Computed values

Within GGA-PBEsol, ScNa3As2 [Cmmm] (under 8 GPa pressure) is found to have a cell volume per atom of 23.9 Å³ per atom. Within PET-OMat-S (machine-learned potential), Fe3LaBa2O9 [P-3m1] is found to have a cell volume per atom of 12.7 Å³ per atom. 8H-ZnS [P63mc] (at 6 GPa) was studied in DFT-LDA, where its cell volume per atom equals 17.8 Å³ per atom. Experiment gives ZnS (8-layer polytype, P63mc) at ambient pressure a volume of 19.71 Å³/atom (diffraction). Within GGA-PBEsol, MnYSi [P4/nmm] is found to have a cell volume per atom of 17.7 Å³ per atom. Within PET-OMAD-S (machine-learned potential), Sn2NiCu3Ag2 [R3m] (under 3 GPa pressure) is found to have a cell volume per atom of 14.8 Å³ per atom. Within GGA-PBEsol, Pb6S5Se [C2/m] (under 1 GPa pressure) is found to have a cell volume per atom of 25.7 Å³ per atom. CdMgTe2 [P3m1] was studied in GGA-PBE, where its cell volume per atom equals 35.4 Å³ per atom. SnZrSrPbO6 [P4/mmm] (under 5 GPa pressure) was studied in GGA-PBEsol, where its cell volume per atom equals 13.4 Å³ per atom. ordered SnZr0.5Ti0.5O3 [P4/mmm] (under 12 GPa pressure) was studied in GGA-PBEsol, where its cell volume per atom equals 12.3 Å³ per atom. MgSrBr4 [R-3m] was studied in PET-MAD-S 1.6 (machine-learned potential), where its cell volume per atom equals 29.8 Å³ per atom. LiCuCo2O4 [C2/m] was studied in RPBE, where its cell volume per atom equals 10.3 Å³ per atom. Within r2SCAN meta-GGA, BaAl4 [I4/mmm] (at 4 GPa) is found to have a cell volume per atom of 22.1 Å³ per atom. SiO2 (silicon(IV) oxide) [Ima2] (under 8 GPa pressure) was studied in PBE+D3, where its cell volume per atom equals 11.9 Å³ per atom. Experimentally, SiO2 (P3221) at ambient pressure has a volume of 12.55 Å³/atom (diffraction). HfZr2GeO8 [P2/m] was studied in GGA-PBE, where its cell volume per atom equals 12.2 Å³ per atom. LaNbO4 (lanthanum orthoniobate) [P-4m2] was studied in SevenNet-0 (machine-learned potential), where its cell volume per atom equals 12.6 Å³ per atom. As measured, LaNbO4 (C2/c) has a volume of 13.95 Å³/atom (diffraction). Sn3V2S8Se2 [P3m1] (ε_biax = +1.5% in the (0001) plane) was studied in PBE+D3(BJ), where its cell volume per atom equals 21.0 Å³ per atom. Within PET-OMat-S (machine-learned potential), NbTiSi4 [Pmma] is found to have a cell volume per atom of 14.7 Å³ per atom. Within rev-vdW-DF2, ordered W0.5Mo0.5STe [Cm] (ε_biax = +0.75% in the (100) plane) is found to have a cell volume per atom of 22.5 Å³ per atom. Within AM05, ordered W0.25Mo0.75N [P6_3mc] is found to have a cell volume per atom of 9.9 Å³ per atom. Within GGA-PBEsol, ZnHg2S3 [I-4m2] is found to have a cell volume per atom of 23.2 Å³ per atom. Within GFN1-xTB (tight binding), B4N3P [Imm2] is found to have a cell volume per atom of 10.3 Å³ per atom. Within DFT-LDA, ilmenite TiFeO3 [R-3] (+1.2% biaxial strain in the (0001) plane) is found to have a cell volume per atom of 9.9 Å³ per atom. In experiments on unstrained TiFeO3 (R-3), the volume is 10.53 Å³/atom (diffraction). Within SevenNet-l3i5+D3(BJ) (machine-learned potential), ScAlO3 (scandium orthoaluminate) [Cm] (ε_biax = +1% in the (100) plane) is found to have a cell volume per atom of 11.2 Å³ per atom. In the lab, unstrained ScAlO3 (Pnma) shows a volume of 9.30 Å³/atom (293 K, diffraction). CoLiCs2F6 [R-3m] (ε_biax = +2% in the (0001) plane) was studied in GGA-PBEsol, where its cell volume per atom equals 16.0 Å³ per atom.